Simulation summary

PBE gives NaNbS2 (P63/mmc, No. 194) a volume of 18 Å³/atom. When NaNbS2 (P63/mmc) is measured, the volume is 17.81 Å³/atom (diffraction).
SevenNet-l3i5 (machine-learned potential) gives KLaTi2O6 (Fm-3m) a volume of 12 Å³/atom.
PBE+D3(BJ) gives WMo3S7Te (P3m1, No. 156) ((0001) biaxial strain, ε = +2%) a volume of 19 Å³/atom.
PBE predicts that ZrTi3N4 (Cmmm, No. 65) has a volume of 10 Å³/atom.